{"compound": "Sr₃VPO₈", "space_group": "#160", "system": "at p = 2.5 GPa", "method": "HSE06", "calculated smallest direct gap [eV]": 5.758}
{"compound": "NaInS₂", "space_group": "#5", "method": "DD-r²SCANH", "calculated band gap [eV]": 3.33, "lab value": "NaInS2 (R-3m): band gap 2.3 eV"}
{"compound": "BaSrBiTaO₆", "space_group": "#146", "method": "r²SCAN+D3(BJ)-ATM", "volume [Å³ per atom]": 15.3}
{"compound": "InGa₂AsBi₂", "space_group": "#119", "method": "HSE06", "density of states within about 0.2 eV of the Fermi level [states/eV per atom]": 0.022}
{"compound": "MgIr₂Sn₂", "space_group": "#164", "system": "ε_biax = +0.75% in the (11-20) plane", "method": "PET-OMat-S (machine-learned potential)", "energy relative to the unstrained cell [meV/atom]": 1.355, "mean in-plane stress, positive in tension [GPa]": 1.504}
{"compound": "Ga₄PAs₂Sb", "space_group": "#82", "system": "under uniaxial strain of -1% in the [110] direction", "method": "GFN1-xTB (tight binding)", "volume [Å³ per atom]": 24.6}
{"compound": "ordered In₀.₂Ga₀.₈As", "space_group": "#119", "method": "SOGGA11-X", "calculated smallest direct gap [eV]": 2.465, "lab value": "In0.2Ga0.8As (alloy, F-43m): band gap 1.13 eV (film, 300 K, direct; epitaxial single crystal on (100) GaAs, n = 1e17-1e18 cm-3, electroreflectance)"}
{"compound": "TaTiSi₄", "space_group": "#22", "method": "PBEsol+DMFT", "largest lasting moment of a d shell in the paramagnet [μB]": 0.000, "largest instantaneous moment of a d shell [μB]": 1.626, "mass enhancement of the quasiparticles": 1.047}
{"compound": "L12 FePd₃", "space_group": "#221", "system": "ε_biax = +4.5% in the (110) plane", "method": "PBEsol", "volume [Å³ per atom]": 14.9}
{"compound": "ilmenite-type lithium niobate", "system": "sheared by +3% between the [1-100] and [11-20] axes", "method": "HSE06", "calculated band gap [eV]": 5.50, "lab value": "unstrained LiNbO3 (trigonal, R3c): band gap 4.0 eV"}
{"compound": "Pt₄AlGe₃", "space_group": "#6", "method": "r2SCAN", "volume [Å³ per atom]": 16.1}
{"compound": "cobalt distannide (CoSn₂)", "space_group": "#140", "system": "under uniaxial strain of -1.2% in the [100] direction", "method": "PBEsol", "lowest optical phonon at the zone centre (negative if imaginary) [cm⁻¹]": 104.9}
{"compound": "KSnH", "space_group": "#40", "system": "ε_biax = -3% in the (001) plane", "method": "PET-OMAD-S (machine-learned potential)", "volume [Å³ per atom]": 25.8}
{"compound": "Sc₂TiRh₃", "space_group": "#123", "method": "r²SCAN+SOC", "volume [Å³ per atom]": 16.0}
{"compound": "Co₃Al₂B₂", "space_group": "#65", "method": "r2SCAN", "lattice constant a [Å]": 2.900, "lattice constant b [Å]": 16.73, "lattice constant c [Å]": 2.764, "density [g/cm³]": 6.252, "mean distance to the nearest neighbour [Å]": 2.103}
{"compound": "CsTlCu₂Br₃Cl", "space_group": "#1", "system": "+2.4% equibiaxial strain in (001), other strain components zero", "method": "DD-RSH-CAM+SOC", "calculated band gap [eV]": 5.24}
{"compound": "yttrium nitride (YN)", "space_group": "#194", "system": "sheared by +3% between the [1-100] and [11-20] axes", "method": "GW (G0W0@PBEsol)", "calculated smallest direct gap [eV]": 1.856, "lab value": "unstrained YN (Fm-3m): smallest direct gap 1.45 eV (powder, optical absorption edge)"}
{"compound": "SrZn₂CdGa", "space_group": "#107", "method": "optB88-vdW", "calculated band gap [eV]": 0.00}
{"compound": "Co₂RhAl₃", "space_group": "#123", "method": "r2SCAN", "density of states within about 0.2 eV of the Fermi level [states/eV per atom]": 0.289, "spin polarisation near the Fermi level [%]": 40.45, "largest spin moment on one atom [μB]": 0.436}
{"compound": "Hf3Sb", "space_group": "Pm-3n", "system": "on the lattice of Ti3Sb", "method": "r²SCAN+D3(BJ)", "density of states within about 0.2 eV of the Fermi level [states/eV per atom]": 0.924}
{"compound": "Mg₆Ga₂N", "space_group": "#225", "method": "r2SCAN", "lattice constant a [Å]": 8.577, "density [g/cm³]": 3.151, "mean distance to the nearest neighbour [Å]": 2.317}
{"compound": "La₂Ni₂AlSi", "space_group": "#99", "method": "r2SCAN", "density of states within about 0.2 eV of the Fermi level [states/eV per atom]": 0.581}
{"compound": "ZrNi₂Si₂", "space_group": "#139", "method": "GAM", "lowest optical phonon at the zone centre (negative if imaginary) [cm⁻¹]": 220.4}
{"compound": "Mn₃HgS₃Te", "space_group": "#25", "method": "SevenNet-0 (machine-learned potential)", "remark": "not the ground state", "bulk modulus [GPa]": 52}
{"compound": "AlNi", "space_group": "#166", "method": "CHGNet 0.3.0 (machine-learned potential)", "remark": "without LO-TO splitting", "highest zone-center phonon [cm⁻¹]": 396}
{"compound": "TaRu₃Al₂", "space_group": "#123", "method": "r2SCAN", "formation energy [eV per atom]": -0.75}
{"compound": "B3 beryllium telluride", "method": "PBEsol", "energy relative to the wurtzite structure [meV/atom]": -4.11}
{"compound": "MgYAu2Zn2", "space_group": "P-3m1", "method": "HSE12s", "volume [Å³ per atom]": 19.3}
{"compound": "Sc2O2S", "space_group": "P-3m1", "method": "TASK", "electron effective mass [electron masses]": 0.83}
{"compound": "Na₅InO₄", "space_group": "#10", "method": "r²SCAN+rVV10", "formation energy [eV per atom]": -1.50}
{"compound": "W₂IrPt", "space_group": "#65", "method": "r2SCAN", "electron-phonon coupling constant λ": 0.603, "electrons' mean free path at 300 K [nm]": 7.360}
{"compound": "sodium gallium hydride (NaGaH₄)", "space_group": "#216", "method": "HISS", "remark": "doubtful", "electron effective mass [electron masses]": 0.50}